C1 Hf4 N3 (space group No. 166), +3% strain along the [0001] axis, no transverse cell relaxation; PBE; near-Fermi-level density of states (DOS, window half-width ≈ 0.2 eV): 0.275 states/eV per atom
C3 Ge2 Si4 Sn1 (space group No. 160); LDA; near-Fermi-level density of states (DOS, window half-width ≈ 0.2 eV): 0.227 states/eV per atom
B1 N2 Sb1 (space group No. 187), constrained to the AlBN₂ lattice; rev-vdW-DF2; near-Fermi-level density of states (DOS, window half-width ≈ 0.2 eV): 0.312 states/eV per atom
nisbite (nickel diantimonide), under biaxial strain of -1.2% in the (001) plane; PBEsol; near-Fermi-level density of states (DOS, window half-width ≈ 0.2 eV): 0.422 states/eV per atom
Ge1 Si4 Sn3 (space group No. 8), +2% [100] uniaxial strain; PBEsol; near-Fermi-level density of states (DOS, window half-width ≈ 0.2 eV): 0.040 states/eV per atom; E_strained − E_unstrained: 3.054 meV/atom; uniaxial stress σ (positive in tension): 1.931 GPa
TbCuIn (space group P-62m), -1.5% biaxial strain in the (0001) plane; PBEsol; near-Fermi-level density of states (DOS, window half-width ≈ 0.2 eV): 2.869 states/eV per atom; spin polarization near the Fermi level: -80.22 %; maximum local spin moment: 5.906 μ_B; average in-plane normal stress (+ tensile, − compressive): -1.291 GPa
C1 Na2 Ni2 S1 (space group No. 99), under biaxial strain of +1% in the (001) plane; PBEsol; near-Fermi-level density of states (DOS, window half-width ≈ 0.2 eV): 0.439 states/eV per atom; E_strained − E_unstrained: 1.131 meV/atom; average in-plane normal stress (+ tensile, − compressive): 1.159 GPa
AuAlH4 (space group Cmmm); optB88-vdW; near-Fermi-level density of states (DOS, window half-width ≈ 0.2 eV): 0.010 states/eV per atom
Mo2Re2ZnAl (space group Cm), +3.6% biaxial strain in the (100) plane; r2SCAN; near-Fermi-level density of states (DOS, window half-width ≈ 0.2 eV): 0.590 states/eV per atom
Mg1 Sn3 (space group No. 65), constrained to the MgIn₃ lattice; revTPSS (remark: doubtful: the k-mesh, or the interpolation on it, may be too coarse); near-Fermi-level density of states (DOS, window half-width ≈ 0.2 eV): 0.525 states/eV per atom; average Fermi velocity: 8.904 10⁵ m/s
W (space group Fm-3m); AM05; near-Fermi-level density of states (DOS, window half-width ≈ 0.2 eV): 1.249 states/eV per atom; average Fermi velocity: 4.861 10⁵ m/s
TaTiC (space group P-3m1); PBEsol; near-Fermi-level density of states (DOS, window half-width ≈ 0.2 eV): 0.877 states/eV per atom
hafnium monosilicide (space group No. 65); WC; near-Fermi-level density of states (DOS, window half-width ≈ 0.2 eV): 0.461 states/eV per atom
MgAuBi (space group P4/nmm); r2SCAN+D4+SOC; near-Fermi-level density of states (DOS, window half-width ≈ 0.2 eV): 0.199 states/eV per atom
rock-salt aluminum antimonide; WC; near-Fermi-level density of states (DOS, window half-width ≈ 0.2 eV): 0.571 states/eV per atom; average Fermi velocity: 8.921 10⁵ m/s
NbVNi6 (space group C2/m); PBEsol; near-Fermi-level density of states (DOS, window half-width ≈ 0.2 eV): 0.531 states/eV per atom
C1 Hf1 N1 Nb1 (space group No. 123); PBEsol; near-Fermi-level density of states (DOS, window half-width ≈ 0.2 eV): 0.350 states/eV per atom; average Fermi velocity: 8.006 10⁵ m/s; Hill shear modulus: 193.0 GPa; VRH Young's modulus: 477.4 GPa; elastic constant C11: 570.6 GPa; elastic constant C12: 236.6 GPa
D019 Ti₃In; PBEsol (remark: doubtful); near-Fermi-level density of states (DOS, window half-width ≈ 0.2 eV): 0.852 states/eV per atom
GeSb (space group Fm-3m), on the lattice of SnSb; PBEsol; near-Fermi-level density of states (DOS, window half-width ≈ 0.2 eV): 0.643 states/eV per atom; average Fermi velocity: 12.74 10⁵ m/s; Hill shear modulus: 23.73 GPa; VRH Young's modulus: 55.07 GPa; elastic constant C11: 74.67 GPa; elastic constant C12: 3.21 GPa
Ni1 Te2 Zr6 (space group No. 189), under biaxial strain of +3.6% in the (0001) plane; RPBE; near-Fermi-level density of states (DOS, window half-width ≈ 0.2 eV): 0.772 states/eV per atom; E_strained − E_unstrained: 30.80 meV/atom; average in-plane normal stress (+ tensile, − compressive): 5.866 GPa
Cu5 In3 (space group No. 187); PBEsol; near-Fermi-level density of states (DOS, window half-width ≈ 0.2 eV): 0.229 states/eV per atom
Fe1 Ni3 (space group No. 59); r2SCAN; near-Fermi-level density of states (DOS, window half-width ≈ 0.2 eV): 0.710 states/eV per atom; spin polarization near the Fermi level: -62.82 %; maximum local spin moment: 3.112 μ_B; vs lab value: Fe1 Ni3 (Pm-3m): ordered moment 2.75 μB (for Fe, neutron diffraction)
Ag1 In1 (space group No. 187), (0001)-plane biaxial strain: +4.5%, cell clamped out of plane; WC+SOC; near-Fermi-level density of states (DOS, window half-width ≈ 0.2 eV): 0.329 states/eV per atom; average Fermi velocity: 11.08 10⁵ m/s
Ag1 Mn1 Pb1 Pt1 (space group No. 216); LDA; near-Fermi-level density of states (DOS, window half-width ≈ 0.2 eV): 0.424 states/eV per atom; average Fermi velocity: 5.547 10⁵ m/s; spin polarization near the Fermi level: -17.79 %; maximum local spin moment: 3.708 μ_B